First-principles data

Hg4Se3S (P-43m) / PET-MAD-S 1.6 (machine-learned potential) / energy of formation -0.2 eV per atom
Hf3GeSi2N8 (Pm) / MACE-MPA-0 (machine-learned potential) / energy of formation -1.1 eV per atom
ordered Hf0.6Zr0.4N (R-3m) / DFT-PBE / energy of formation -1.8 eV per atom
TiSi3O8 (P3m1) / DFT-r2SCAN / energy of formation -3.1 eV per atom
Hg6Au2SO3 (Pmm2) / PBE+D3(BJ) / energy of formation 0.0 eV per atom
ordered W0.5Mo0.5SeTe (Pm), 2D sheet, 1-layer-thick film / rev-vdW-DF2 / energy of formation -0.3 eV per atom
ordered Al0.625Ga0.375P0.875Sb0.125 (Cm) / DFT (LDA) (remark: doubtful: it includes the strain energy of another functional's geometry) / energy of formation -0.4 eV per atom
ordered CrTa0.5Nb0.5O4 (C222) / DFT-r2SCAN (remark: doubtful: it includes the strain energy of another functional's geometry) / energy of formation -2.7 eV per atom
ordered LiAgCl1.5Br0.5 (R3m) / revPBE+D3(BJ) (remark: doubtful: it includes the strain energy of another functional's geometry) / energy of formation -1.2 eV per atom
ordered Ge0.25Sn0.75O2 (Immm) / MACE-MPA-0 (machine-learned potential) / energy of formation -1.8 eV per atom
Pt2HfSe5Te (Cm) / DFT-PBEsol / energy of formation -0.6 eV per atom
ordered Hf0.5Zr0.5SiS (Imma) / DFT-PBE / energy of formation -1.2 eV per atom
HgKAs (P63/mmc) / PBE+D3 (remark: doubtful: it includes the strain energy of another functional's geometry) / energy of formation -0.3 eV per atom
Sn2Si5C (P-42m) / PET-OMat-S (machine-learned potential) / energy of formation 0.3 eV per atom
PbAl2O4 (lead aluminate) (Ama2) / revPBE (remark: doubtful: it includes the strain energy of another functional's geometry) / energy of formation -2.4 eV per atom
La2AlPt3 (R-3m) / PET-OMat-S (machine-learned potential) / energy of formation -1.1 eV per atom
Pt2Au (C2/c) / DFT-PBEsol / energy of formation 0.1 eV per atom
3R-TaS2 (R3m), sheet, 1 layer / optB88-vdW / energy of formation -1.2 eV per atom
Cs3BiAs2F18 (P-3) / PBEsol+D3(BJ) (remark: doubtful: it includes the strain energy of another functional's geometry) / energy of formation -2.5 eV per atom
ordered Ti2TaMo0.5W0.5Si4 (Amm2) / DFT-r2SCAN / energy of formation -0.3 eV per atom
ordered Bi2Se0.5S2.5 (P21/m) / DFT-PBEsol / energy of formation -0.4 eV per atom
PbSnSi3CGe4 (Cm) / PET-MAD-S 1.6 (machine-learned potential) / energy of formation 0.3 eV per atom
Ga3P2N (Cmc21) / DFT-PBEsol / energy of formation -0.4 eV per atom
GaSe (gallium selenide) (P-6m2) / PET-OMat-S+D3(BJ) (machine-learned potential) / energy of formation -0.6 eV per atom [measured: formation enthalpy = -159 kJ/mol, or -0.824 eV/atom (298 K)]